DFT results

GaAs (gallium arsenide) | PBE | reciprocal of the direction-averaged inverse hole effective mass: 0.074 mₑ; vs experiment: hole mass 0.5 m_e (zinc blende)
LaRuSi3 (I4mm) | PBEsol (remark: doubtful: the k-mesh, or the interpolation on it, may be too coarse) | electron-phonon coupling strength λ: 0.432
Ru2Ti3 (I4/mmm) | PBEsol | ρ: 7.928 g/cm3 | mean nearest-neighbour distance: 2.625 Å | lattice parameter a: 3.051 Å | lattice constant c: 15.56 Å | mean bond length between the Ti site and its 14 nearest neighbours: 2.844 Å
ordered Sc0.5Al0.5N (P4/nmm), +2.4% biaxial strain in the (001) plane | r²SCAN | calculated E_gap: 0.64 eV
W2NiB2 (Immm) | PBEsol | volume per atom: 10.2 Å^3/atom
TaWMoC2 (R3m) | PET-OMat-S (machine-learned potential) | minimum optical phonon frequency ω_min at the Γ point (imaginary modes negative): 93.84 1/cm
HfTi3N4 (P4/mmm) | GFN1-xTB (tight binding) | volume per atom: 9.4 Å^3/atom
AlB2-type NbB2 (P6/mmm), +2% uniaxial strain along [11-20] | PET-MAD-S 1.6 (machine-learned potential) | volume per atom: 9.4 Å^3/atom
delafossite copper scandium oxide (R-3m) | WC | CBM effective mass: 0.66 mₑ
KAgF4 (potassium tetrafluoroargentate(III)) (I4/mcm) | PBEsol | arithmetic mean of the Voigt and Reuss shear moduli: 10.45 GPa | Hill-averaged Young's modulus: 27.59 GPa | elastic stiffness coefficient c11: 33.78 GPa | elastic stiffness coefficient c12: 15.81 GPa | elastic stiffness coefficient c13: 22.02 GPa
LiF (lithium fluoride), +1% uniaxial strain along [001] | PBEsol | calculated E_gap: 9.02 eV; vs experiment: unstrained LiF (Fm-3m): band gap 13.7 eV (single crystal, optical absorption)
SrGaSiH (P3m1) | PBEsol (remark: without LO-TO splitting) | highest optical phonon frequency at Γ: 1107 1/cm
ordered AlP0.5As0.5 (P-4m2) | PBEsol | CBM effective mass: 0.29 mₑ
6H-silicon carbide, -1.5% uniaxial strain along [0001] | PBEsol | lattice parameter a: 3.083 Å | lattice constant c: 14.88 Å | ρ: 3.262 g/cm3 | mean nearest-neighbour distance: 1.871 Å | shortest C nearest-neighbour distance: 1.869 Å | maximum first-shell bond length around carbon: 1.883 Å; vs experiment: unstrained SiC (6H, P63mc): a = 3.081, c = 15.092 Å, density 3210 kg/m³ (300 K)
w-BN (P63mc) | mBJ | reciprocal of the direction-averaged inverse hole effective mass: 0.715 mₑ
rock-salt CaS (Fm-3m) | PBEsol+D3 | calculated E_gap: 2.25 eV; vs experiment: band gap 4.43 eV (NaCl structure, 2 K, indirect, X-Gamma)
epsilon-zirconium dihydride, at 5 GPa | PBEsol | volume per atom: 8.6 Å^3/atom; vs experiment: ZrH2 (I4/mmm) at ambient pressure: volume 9.09 Å³/atom (diffraction)
cubic lithium antimonide | HSE06@PBE | calculated minimum vertical band gap: 3.199 eV; vs experiment: Li3Sb (Fm-3m): smallest direct gap 3.1 eV (film, optical)
inverse perovskite Sc3InC | LDA (remark: doubtful) | electronic density of states near the Fermi level (within about 0.2 eV): 0.159 states/eV per atom
LiAgCl2 (P4/mmm) | r²SCAN+D3(BJ) | volume per atom: 19.4 Å^3/atom
AgAlO2 (silver aluminate) (P6_3/mmc) | PET-OMAD-S (machine-learned potential) | elastic stiffness coefficient c44: 20.00 GPa | VRH Poisson's ratio: 0.331
RuPtAgAl (F-43m) | PBEsol (remark: without LO-TO splitting) | highest optical phonon frequency at Γ: 255 1/cm
ordered Zn0.5Hg0.5Te (P-4m2) | Stillinger-Weber (force field) | volume per atom: 30.9 Å^3/atom
GaBP2 (P3m1), +3% biaxial strain in the (0001) plane | PBEsol | perpendicular strain ε⊥ along the (0001) normal: -0.764 %